DFT results

compound & symmetry & method & cell volume per atom [Å^3/atom] & experiment \\
\hline
layered lithium manganese(III) oxide & - & r²SCAN & 9 & LiMnO2 (Pmmn): volume = 9.26 Å³/atom (diffraction) \\
Ba2FeSbO6 & R-3m & r²SCAN & 14 & - \\
Li$_4$MgOsO$_6$ & #5 & r²SCAN & 9 & - \\
LaBr$_2$F & #194 & r²SCAN & 28 & - \\
WFeB & #62 & r²SCAN & 10 & - \\
Au$_3$P$_3$H$_4$ & #15 & r²SCAN & 22 & - \\
vacancy-ordered double perovskite cesium platinum iodide & - & PBE & 45 & volume = 38.59 Å³/atom (diffraction) \\
Sr$_2$CuIrO$_6$ & #87 & r²SCAN & 12 & - \\
CaHgHf$_2$O$_6$ & #31 & r2SCANh & 13 & - \\
Rb$_2$PtAs$_2$ & #63 & PBE & 32 & - \\
Mn$_3$Cl$_2$ & #164 & r²SCAN & 20 & - \\
Cu3Te4Cl3 & C2221 & r2SCAN+rVV10 & 27 & - \\
Ba$_3$NbVO$_8$ & #160 & r²SCAN & 17 & - \\
LiPH$_3$Cl & #7 & r2SCAN+rVV10 & 15 & - \\
Cs$_2$RbHgF$_5$ & #25 & PBEsol & 23 & - \\
ThCrH$_8$ & #38 & PBE & 7 & - \\